Computed values

[r2SCAN] Nd2Rh2Al (Immm), 5 GPa: N(E) within ~0.2 eV of EF = 0.840 states/eV per atom, spin polarization around the Fermi energy = 29.28 %, max. atomic spin moment ms = 2.823 μB
[SCAN] InRuGa (Cmcm): N(E) within ~0.2 eV of EF = 0.264 states/eV per atom
[SOGGA] AlBiS (Cmc21), (001) in-plane biaxial strain of -1%: N(E) within ~0.2 eV of EF = 0.122 states/eV per atom, average in-plane normal stress (+ tensile, − compressive) = -0.958 GPa
[revTPSS] Nb2Mo2CN3 (P3m1), 1.5 GPa: N(E) within ~0.2 eV of EF = 0.372 states/eV per atom
[r2SCAN] BaCdO2 (P4/mmm): N(E) within ~0.2 eV of EF = 0.159 states/eV per atom, average Fermi velocity = 2.499 10⁵ m/s, shear modulus (VRH average) = 41.78 GPa, Hill-averaged Young's modulus = 109.0 GPa, elastic stiffness coefficient c11 = 140.3 GPa, elastic stiffness coefficient c12 = 73.49 GPa
[r2SCAN-L] BaCu2Sb2 (P4/nmm): N(E) within ~0.2 eV of EF = 0.365 states/eV per atom
[SOGGA] HfAlGe (Cmcm): N(E) within ~0.2 eV of EF = 0.430 states/eV per atom
[HSE06] ordered Zr0.5Ti0.5Se1.5Te0.5 (Cm), 3 GPa: N(E) within ~0.2 eV of EF = 0.080 states/eV per atom
[PBEsol] Mn8Ge (I4/mmm), with the lattice vectors of Co8Ge: N(E) within ~0.2 eV of EF = 1.209 states/eV per atom
[PBEsol+SOC] L12 Fe3Pt (Pm-3m): N(E) within ~0.2 eV of EF = 1.137 states/eV per atom, max. atomic spin moment ms = 2.566 μB, highest atom-resolved orbital moment mL in absolute value = 0.083 μB [experiment: ordered moment = 2.7 μB (for Fe)]
[PBEsol] Ta3V4 (I4/mmm): N(E) within ~0.2 eV of EF = 1.611 states/eV per atom, shear modulus (VRH average) = 48.21 GPa, Hill-averaged Young's modulus = 133.9 GPa, elastic stiffness coefficient c11 = 288.0 GPa, elastic stiffness coefficient c12 = 154.9 GPa, elastic stiffness coefficient c13 = 156.7 GPa
[HSE06] La3Cu2Cd4 (C2/m): N(E) within ~0.2 eV of EF = 0.662 states/eV per atom
[r2SCAN] L12-ordered Au3Cu, (110) in-plane biaxial strain of -1% (remark: doubtful): N(E) within ~0.2 eV of EF = 0.308 states/eV per atom, average Fermi velocity = 9.001 10⁵ m/s
[PBEsol] Al3Se2 (R-3m): N(E) within ~0.2 eV of EF = 0.328 states/eV per atom, shear modulus (VRH average) = 29.10 GPa, Hill-averaged Young's modulus = 75.62 GPa, elastic stiffness coefficient c11 = 90.29 GPa, elastic stiffness coefficient c12 = 29.13 GPa, elastic stiffness coefficient c13 = 55.75 GPa
[PBEsol] CsCl-type IrAl, 12 GPa: N(E) within ~0.2 eV of EF = 0.260 states/eV per atom, average Fermi velocity = 4.636 10⁵ m/s
[r2SCAN] Y2ZnSb4 (P-4m2): N(E) within ~0.2 eV of EF = 0.309 states/eV per atom
[HSE06] AuPbBi (P3m1), (0001) in-plane biaxial strain of +2%: N(E) within ~0.2 eV of EF = 0.323 states/eV per atom, average Fermi velocity = 8.966 10⁵ m/s
[TPSS] hexagonal ZrO (P-62m), at 20 GPa: N(E) within ~0.2 eV of EF = 0.030 states/eV per atom
[r2SCAN] Rh3NiAl6 (Amm2), 12 GPa: N(E) within ~0.2 eV of EF = 0.412 states/eV per atom
[PBEsol] ZrRu7 (Fm-3m): N(E) within ~0.2 eV of EF = 0.976 states/eV per atom, shear modulus (VRH average) = 152.2 GPa, Hill-averaged Young's modulus = 389.4 GPa, elastic stiffness coefficient c11 = 427.1 GPa, elastic stiffness coefficient c12 = 227.8 GPa, elastic stiffness coefficient c44 = 202.1 GPa
[AM05] MgLa2CoCu (P4/mmm), on the lattice of MgLa2CoAg: N(E) within ~0.2 eV of EF = 0.673 states/eV per atom, max. atomic spin moment ms = 0.000 μB
[PBEsol] ordered ScNbFeSi0.5Ge1.5 (Cm), (100) in-plane biaxial strain of +0.75%: N(E) within ~0.2 eV of EF = 0.713 states/eV per atom, E(ε) − E(0) = 1.451 meV per atom, average in-plane normal stress (+ tensile, − compressive) = 1.957 GPa
[vdW-DF3-opt2] TaTe2 (R3m), at 6 GPa: N(E) within ~0.2 eV of EF = 0.848 states/eV per atom, average Fermi velocity = 2.755 10⁵ m/s
[PBEsol] Zn2Sn2BiAsSb2 (P1): N(E) within ~0.2 eV of EF = 0.042 states/eV per atom
[BLYP] PtGe3Ni2Si3 (Amm2): N(E) within ~0.2 eV of EF = 0.394 states/eV per atom
[BLYP] V3Zn2 (I4/mmm): N(E) within ~0.2 eV of EF = 0.813 states/eV per atom
[HSE06+D3(BJ)] 1T-NbS2 (P-3m1), +2% uniaxial strain along [11-20]: N(E) within ~0.2 eV of EF = 0.470 states/eV per atom, average Fermi velocity = 5.858 10⁵ m/s
[LDA] IrPb2 (C2/m): N(E) within ~0.2 eV of EF = 0.538 states/eV per atom
[PBEsol] V6RuCo (Pm-3), -1% uniaxial strain along [001]: N(E) within ~0.2 eV of EF = 0.879 states/eV per atom, E(ε) − E(0) = 1.461 meV per atom, axial stress under uniaxial loading (tensile positive) = -3.560 GPa
[WC] WCo (Pmma): N(E) within ~0.2 eV of EF = 0.830 states/eV per atom, average Fermi velocity = 4.029 10⁵ m/s
[LDA] L12 TiRh3: N(E) within ~0.2 eV of EF = 0.897 states/eV per atom, average Fermi velocity = 4.164 10⁵ m/s
[r2SCAN] LiRuPb2O6 (R3): N(E) within ~0.2 eV of EF = 0.179 states/eV per atom, spin polarization around the Fermi energy = -36.62 %